Simulation summary

Formula  Symmetry  System  Functional  Result  experimental value
LiTi2O4  No. 12  -  r²SCAN+U  atomic volume 11 Å3/atom  LiTi2O4 (Fd-3m): volume = 10.55 Å³/atom (diffraction)
Al2Ge2O7  No. 162  -  r²SCAN+rVV10  atomic volume 12 Å3/atom  Al2Ge2O7 (C2/c): volume = 11.39 Å³/atom (diffraction)
Hg3Ga2S2Cl8  P-3m1  -  GGA-PBE  atomic volume 34 Å3/atom  -
LiMnI3  No. 161  -  r²SCAN+U+rVV10  largest atom-resolved magnetic moment 4.61 μB; Js 0.00 T; magnetic energy difference ΔE = E_other − EFM (lowest-energy other order) -20 meV per magnetic atom  -
Cu2HfCl4F2  No. 69  -  r²SCAN+rVV10  atomic volume 23 Å3/atom  -
LiLuSn  F-43m  no spin  r²SCAN  atomic volume 22 Å3/atom  -
ScCm3O6  P21/c  -  r²SCAN  ρ_calc 10.27 g/cm^3; decomposition energy ΔEd (compound minus competing phases) 68 meV atom⁻¹; crystal binding energy relative to isolated atoms 6.78 eV/atom  -
LiAgBa2O4  No. 123  -  HSE  calculated band gap 2.2 eV  -
KCuMnS3  No. 63  -  r²SCAN  largest atom-resolved magnetic moment 3.46 μB; Js 0.30 T; absolute DOS spin polarization at EF 73 %; magnetic energy difference ΔE = E_other − EFM (lowest-energy other order) 2 meV per magnetic atom  -
SrCaSb  No. 139  spin-paired calculation  r²SCAN  shear elastic modulus 27 GPa; E 65 GPa  -
LuYTaVO8  No. 82  gap: HSE06, wavelength: 589, thickness: 500  r²SCAN  calculated Kane energy at the minimum direct band gap 0.12 eV  -
SnS4  P-1  -  a learned potential, on a structure that the potential relaxed and DFT didn't  MLIP-relaxed volume (no DFT relaxation) 24.31 Å3/atom; energy of formation ΔEf from a machine-learned interatomic potential at the geometry optimized with that potential rather than DFT -0.288 eV/atom; energy relative to competing phases from a machine-learning potential, on a geometry optimized with the potential but not with DFT 25 meV atom⁻¹  -
Gd2Co6Ni11  No. 166  -  GGA-PBE  net magnetic moment μ 0.0 Bohr magnetons per atom  -
trigonal NaBaPO4  -  -  HSE  calculated band gap 6.5 eV  -
Ag2Cu7O8  P2/m  -  r²SCAN  E_form -0.6 eV/atom  -
NaV4O10  No. 11  -  r²SCAN+U  E_form -2.4 eV/atom  -
Na2CaSe2  No. 46  -  r²SCAN+rVV10  atomic volume 26 Å3/atom  -
Cs3FeO4  No. 35  -  r²SCAN+U  calculated band gap 0.8 eV  -
NbTe2I2  No. 2  spin-paired calculation  r²SCAN+rVV10  ρ_calc 5.97 g/cm^3; crystal binding energy relative to isolated atoms 3.41 eV/atom  -
Cs3BaBr5  No. 15  -  r²SCAN+rVV10  atomic volume 44 Å3/atom  -
NH4SiCl3  No. 161  -  r²SCAN+D4  net magnetic moment μ 0.0 Bohr magnetons per atom  -
NaFe2OsO6  No. 146  -  r²SCAN  E_form -1.5 eV/atom  -
RbTlBr3  C2/m  -  HSE  calculated band gap 2.4 eV  -
Cs2Pt  No. 194  -  GGA-PBE  ρ_calc 6.34 g/cm^3; crystal binding energy relative to isolated atoms 2.31 eV/atom  -